Q: What does DFT (r2SCAN) give for Nb₃CN₂ (space group P2₁, monoclinic)?
A: The unit-cell parameter a is 3.014 Å, the lattice parameter b is 5.504 Å and the cell parameter along the c axis is 7.967 Å.

Task: estimate the rVV10 result for HfZr₂TaSe₈ (space group P2/m, monoclinic).
Answer: unit-cell parameter a 6.483 Å, lattice parameter b 3.733 Å and cell parameter along the c axis 12.41 Å

Q: What does DFT (r2SCAN) give for AgCu₄Al₃ (space group Pmma, orthorhombic)?
A: The unit-cell parameter a is 8.537 Å, the lattice parameter b is 5.529 Å and the cell parameter along the c axis is 4.507 Å.

Q: What does DFT (r2SCAN) give for Na_Ag (site 2 of 2) in silver thioarsenate (space group Pmn2₁, orthorhombic) (1 out of 12)?
A: The unit-cell parameter a is 7.827 Å, the lattice parameter b is 7.031 Å, the cell parameter along the c axis is 6.642 Å, the average of the 4 shortest interatomic distances from the doping site is 2.687 Å and the volumetric strain based on volume per atom is 1.035 %.

Q: What does DFT (PBEsol) give for Co3Si2 (space group P-3m1)?
A: The unit-cell parameter a is 3.730 Å, the cell parameter along the c axis is 4.658 Å, the mass density is 6.893 g/cm^3, the mean nearest-neighbour (NN) spacing is 2.265 Å and the shortest interatomic distance is 2.250 Å.

Task: estimate the DFT (r2SCAN) result for PtAu₃ (space group I4/mmm, tetragonal).
Answer: unit-cell parameter a 4.170 Å, cell parameter along the c axis 15.56 Å, mass density 19.30 g/cm^3, mean nearest-neighbour (NN) spacing 2.845 Å and shortest interatomic distance 2.844 Å

Q: What does hybrid DFT (HSE06) give for ordered Cd₀.₅Zn₀.₅S (space group P-4m2, tetragonal)?
A: The unit-cell parameter a is 3.979 Å, the cell parameter along the c axis is 11.41 Å, the mass density is 4.446 g/cm^3, the mean nearest-neighbour (NN) spacing is 2.430 Å and the shortest interatomic distance is 2.371 Å.

Q: What does DFT (PBEsol) give for Si substituting for Ge in Cu2Sb-type MnAlGe (space group P4/nmm) (1 in 8)?
A: The unit-cell parameter a is 3.838 Å, the cell parameter along the c axis is 5.815 Å, the average of the 9 shortest interatomic distances from the doping site is 2.551 Å and the volumetric strain based on volume per atom is -0.745 %.

Q: What does DFT (r2SCAN) give for Hf substituting for Ta (site 4 of 4) in Ta4Cr2C3 (space group P3m1) (1 in 16)?
A: The unit-cell parameter a is 3.047 Å, the cell parameter along the c axis is 14.05 Å, the average of the 3 shortest interatomic distances from the doping site is 2.227 Å and the volumetric strain based on volume per atom is 0.599 %.

Task: estimate the DFT (r2SCAN) result for As_Te (site 1 of 4) in AgInGa₄Te₈ (space group C2, monoclinic) (12.5% As-doped).
Answer: unit-cell parameter a 8.568 Å, lattice parameter b 11.88 Å, cell parameter along the c axis 8.520 Å, average of the 3 shortest interatomic distances from the doping site 2.504 Å and volumetric strain based on volume per atom -4.497 %

Q: What does DFT (r2SCAN) give for MgLaPt₂Al₂ (space group P-3m1, trigonal)?
A: The unit-cell parameter a is 4.375 Å, the cell parameter along the c axis is 7.158 Å, the mass density is 8.502 g/cm^3, the mean nearest-neighbour (NN) spacing is 2.709 Å and the shortest interatomic distance is 2.534 Å.

Q: What does DFT (r2SCAN) give for In_Ag in SrAg₂GaSn (space group I4mm, tetragonal) (1 out of 10)?
A: The unit-cell parameter a is 4.641 Å, the cell parameter along the c axis is 11.10 Å, the average of the 4 shortest interatomic distances from the doping site is 2.824 Å and the volumetric strain based on volume per atom is 1.084 %.

Task: estimate the DFT (r2SCAN) result for HfZr₃NbN₅ (space group R3m, rhombohedral).
Answer: unit-cell parameter a 3.211 Å and cell parameter along the c axis 39.25 Å

Q: What does DFT (r2SCAN) give for ordered In₀.₅Al₀.₅N (space group Cm, monoclinic)?
A: The unit-cell parameter a is 10.74 Å, the lattice parameter b is 6.634 Å and the cell parameter along the c axis is 7.861 Å.

Q: What does DFT (r2SCAN) give for Sc₃AgAl₃Ge₂ (space group P31m, trigonal)?
A: The unit-cell parameter a is 6.757 Å and the cell parameter along the c axis is 4.086 Å.

Task: estimate the DFT (r2SCAN) result for ZrRhCuSi₂ (space group I-4m2, tetragonal).
Answer: unit-cell parameter a 3.774 Å and cell parameter along the c axis 10.33 Å

Experiment gives CoC4N2H8O4 (C2/m) a = 7.648, b = 8.299, c = 5.494 Å (120 K, X-ray diffraction, on the paper's own axes).
Q: What does r2SCAN+D3(BJ) give for CoC₄N₂H₈O₄ (space group C2/m, monoclinic)?
A: The unit-cell parameter a is 7.559 Å, the lattice parameter b is 8.227 Å and the cell parameter along the c axis is 5.485 Å.

Task: estimate the DFT (r2SCAN) result for Sr_Ba (site 1 of 2) in Ba₄La₃YTe₈ (space group R-3m, rhombohedral) (1 out of 8).
Answer: unit-cell parameter a 9.358 Å, cell parameter along the c axis 23.63 Å, average of the 6 shortest interatomic distances from the doping site 3.437 Å and volumetric strain based on volume per atom -0.743 %

Q: What does DFT (r2SCAN) give for RbKPtTe₂ (space group Imm2, orthorhombic)?
A: The unit-cell parameter a is 4.004 Å, the lattice parameter b is 8.078 Å and the cell parameter along the c axis is 10.55 Å.

When GdTaO4 (P2/c) is measured, a = 5.17 Å (on the paper's own axes).
Task: estimate the DFT (PBEsol) result for GdTaO4 (space group P2/c).
Answer: unit-cell parameter a 5.149 Å, lattice parameter b 5.474 Å and cell parameter along the c axis 5.331 Å

Task: estimate the DFT (r2SCAN) result for Ni_Al in B8 aluminum arsenide (1 out of 18).
Answer: unit-cell parameter a 3.753 Å, cell parameter along the c axis 5.866 Å, average of the 6 shortest interatomic distances from the doping site 2.559 Å and volumetric strain based on volume per atom -1.060 %

Task: estimate the DFT (r2SCAN) result for W_Ti in Ti₂GeN (space group P6₃/mmc, hexagonal) (1 out of 16).
Answer: unit-cell parameter a 3.040 Å, cell parameter along the c axis 12.76 Å, average of the 3 shortest interatomic distances from the doping site 2.154 Å and volumetric strain based on volume per atom 0.156 %

Q: What does DFT (r2SCAN) give for As_Au in face-centered cubic gold (1 out of 27)?
A: The unit-cell parameter a is 4.130 Å, the average of the 12 shortest interatomic distances from the doping site is 2.925 Å and the volumetric strain based on volume per atom is 0.464 %.

Q: What does DFT (r2SCAN) give for Sn_As (next to 4 Ga) in Ga₃Al₂N₃As₂ (space group R3m, rhombohedral) (25% Sn-doped)?
A: The unit-cell parameter a is 3.357 Å, the cell parameter along the c axis is 47.58 Å, the average of the 4 shortest interatomic distances from the doping site is 3.171 Å and the volumetric strain based on volume per atom is 2.114 %.